{"formula": "SnPtSe4", "sg": "P-3m1", "case": "Fe substituting for Sn, 1 in 4", "xc": "rev-vdW-DF2", "remark": "doubtful", "lattice constant a [Å]": 3.823, "lattice constant c [Å]": 10.36, "mean distance from the doped site to its 6 nearest neighbours [Å]": 2.422, "change in volume per atom [%]": -6.146}
{"formula": "orthorhombic Al4 Ge1 S10 Si1", "sg": "Pmn2₁", "xc": "GGA-PBE", "lattice constant a [Å]": 7.179, "lattice constant b [Å]": 9.967, "lattice constant c [Å]": 9.796}
{"formula": "Hf2CN", "sg": "R-3m", "case": "O substituting for N, 1 in 7", "xc": "r²SCAN", "lattice constant a [Å]": 3.232, "lattice constant c [Å]": 15.91, "mean distance from the doped site to its 6 nearest neighbours [Å]": 2.358, "change in volume per atom [%]": 0.123}
{"formula": "Ge1 Sb2 Se1 Te3", "case": "two-dimensional structure", "xc": "LDA", "lattice constant a [Å]": 4.111, "height between the outermost atoms [Å]": 10.59}
{"formula": "In3AlN4", "sg": "P3m1", "case": "Ge substituting for Al, 1 in 4", "xc": "GGA-PBE", "lattice constant a [Å]": 3.476, "lattice constant c [Å]": 11.37, "mean distance from the doped site to its 4 nearest neighbours [Å]": 2.043, "change in volume per atom [%]": 1.149}
{"formula": "trigonal N3 Ti1 Zr2", "sg": "P3̄m1", "xc": "GGA-PBEsol", "lattice constant a [Å]": 3.150, "lattice constant c [Å]": 7.675}
{"formula": "rhombohedral Ge3 N8 Zr3", "sg": "R3", "xc": "GGA-PBE", "lattice constant a [Å]": 10.04, "lattice constant c [Å]": 6.603}
{"formula": "CdI2-type FeBr₂", "xc": "r²SCAN+rVV10", "lattice constant a [Å]": 3.702, "lattice constant c [Å]": 6.213, "density [g/cm³]": 4.856, "mean distance to the nearest neighbour [Å]": 2.604, "mean spacing of the layers [Å]": 6.213, "lab value": "a = 3.74, c = 6.17 Å (CdI2 type), density = 4.636 g/cm³ (298 K)"}
{"formula": "rhombohedral Ge1 Mg2 O6 Ti1", "sg": "R3", "case": "Al-on-Ti substitution (Al_Ti), 1 in 4", "xc": "GGA-PBEsol", "lattice constant a [Å]": 5.003, "lattice constant c [Å]": 13.74, "mean distance from the doped site to its 6 nearest neighbours [Å]": 1.927, "change in volume per atom [%]": -0.723}
{"formula": "B2 MnRh", "xc": "GGA-PBEsol", "lattice constant a [Å]": 2.988, "density [g/cm³]": 9.828, "mean distance to the nearest neighbour [Å]": 2.587, "shortest distance between two atoms [Å]": 2.587, "lab value": "a = 3.044 Å"}
{"formula": "RuB2", "sg": "Pmmn", "xc": "GGA-PBEsol", "lattice constant a [Å]": 2.852, "lattice constant b [Å]": 4.626, "lattice constant c [Å]": 4.023, "lab value": "a = 4.645, b = 2.865, c = 4.046 Å (orthorhombic layered, puckered boron honeycomb, powder x-ray diffraction, on the paper's own axes)"}
{"formula": "15R-SiC", "sg": "R3m", "case": "B substituting for C (site 1 of 5), 1 in 20", "xc": "GGA-PBEsol", "lattice constant a [Å]": 3.086, "lattice constant c [Å]": 38.06, "mean distance from the doped site to its 4 nearest neighbours [Å]": 1.947, "change in volume per atom [%]": 1.087}
{"formula": "WNbS2Se2", "sg": "P3m1", "case": "Sb substituting for S (next to 3 W), 1 in 8", "xc": "PBE+D3(BJ)", "lattice constant a [Å]": 3.305, "lattice constant c [Å]": 12.31, "mean distance from the doped site to its 3 nearest neighbours [Å]": 2.778, "change in volume per atom [%]": 0.774}
{"formula": "2H-WSe₂", "case": "As-on-Se substitution (As_Se), 1 in 16", "xc": "rVV10", "lattice constant a [Å]": 3.363, "lattice constant c [Å]": 13.04, "mean distance from the doped site to its 3 nearest neighbours [Å]": 2.563, "change in volume per atom [%]": -0.476}
{"formula": "orthorhombic Al2 N5 Sc3", "sg": "Immm", "xc": "GGA-PBEsol", "lattice constant a [Å]": 3.034, "lattice constant b [Å]": 4.389, "lattice constant c [Å]": 15.16}
{"formula": "zinc-blende GaP", "sg": "F-43m", "case": "Te substituting for P, 1 in 16", "xc": "GGA-PBEsol", "lattice constant a [Å]": 5.475, "mean distance from the doped site to its 4 nearest neighbours [Å]": 2.651, "change in volume per atom [%]": 2.118}